Simulation summary

BaSrHf2O6 (space group Cmmm)
functional: DFT (PBE)
D_calc: 7.813 g/cm3
avg. NN distance rNN: 2.228 Å
lattice parameter a: 8.288 Å
b lattice parameter: 8.326 Å
unit cell dimension c: 4.176 Å
average distance from Hf to its 5 nearest neighbors: 2.087 Å

SnPb2GeSe2S2 (space group Pm)
functional: SevenNet-0 (machine-learned potential)
B0: 31 GPa

monoclinic LuNbO₄ (space group No. 4)
functional: MACE-MPA-0 (machine-learned potential)
B0: 179 GPa

hexagonal FeTaN₂(112̄0) surface (space group No. 187), slab thickness = 7.4 Å
functional: DFT (PBE)
density of states within about 0.2 eV of the Fermi energy: 0.557 states/eV per atom
spin polarization P close to the Fermi level: -23.58 %
largest local spin magnetic moment μ_spin: 3.138 μ_B

cubic La₂MnGa₆(111) surface (space group No. 225), slab thickness = 5.1 Å
functional: DFT (PBEsol)
magnetization M: 0.20 μB/atom

trigonal GeSi₃C₃Sn (space group No. 156), antimony dopant on a germanium site, on 1 of 4 sublattice sites
functional: DFT-LDA
lattice parameter a: 3.265 Å
unit cell dimension c: 12.01 Å
mean dopant–neighbour distance over the 4 closest atoms: 2.684 Å
relative change in mean atomic volume: 0.734 %

rhombohedral ordered Cd₀.₅Hg₀.₅Se₀.₅Te₀.₅(112̄0) surface (space group No. 160), slab thickness = 9.1 Å
functional: PW91
ionisation energy: 5.28 eV

monoclinic MgCdZn₄O₆ (space group No. 8)
functional: SevenNet-l3i5 (machine-learned potential)
B0: 120 GPa

CuAl3 (space group P-3m1), (10-10) surface, 4.8 Å film
functional: WC
remark: doubtful
density of states within about 0.2 eV of the Fermi energy: 0.210 states/eV per atom

zinc-blende SiC
functional: DFT (PBEsol)
longitudinal sound velocity vl (polycrystalline): 12.13 km/s
isotropic aggregate VS: 7.692 km/s
elastic-constant Debye temperature TD: 1154 K
experiment: longitudinal speed of sound 11.2 km/s (cubic), Debye temperature 1200 K (3C, quoted as acoustic-phonon Debye temperature, approximate); SiC (phase not stated): transverse speed of sound 7.6 km/s (macroscopically isotropic)

trigonal WAlN₂ (space group No. 156)
functional: vdW-DF-C09
density of states within about 0.2 eV of the Fermi energy: 0.686 states/eV per atom
average electron speed at the Fermi level: 2.390 10⁵ m/s

HInO2 (space group Pmn21), (100) surface, 8.2 Å film
functional: HSE06@PBE
calculated direct gap Eg,dir: 3.187 eV
experiment: HInO2 (Pmn21): optical gap 3.7 eV (at an unstated temperature, by diffuse reflectance, on a powder)

AlN (space group P-6m2), sheet, 2 layers
functional: DFT (PBE)
remark: doubtful
CBM depth below vacuum: 3.02 eV
experiment: AlN (phase not stated): electron affinity 1.9 eV (clean surface, approximate)

tetragonal NbWO₄ (space group No. 113)
functional: LAK
remark: doubtful: it includes the strain energy of another functional's geometry
E_form: -2.42 eV per atom

2H-CuAlO2 (space group P63/mmc), (11-20) surface, 7.1 Å film
functional: WC
ionisation energy: 4.89 eV

MgZnGe2O6 (space group C2/c)
functional: DFT (PBE)
mixing energy relative to MgGeO₃ and ZnGeO₃ in the C2/c structure: -1.206 meV per atom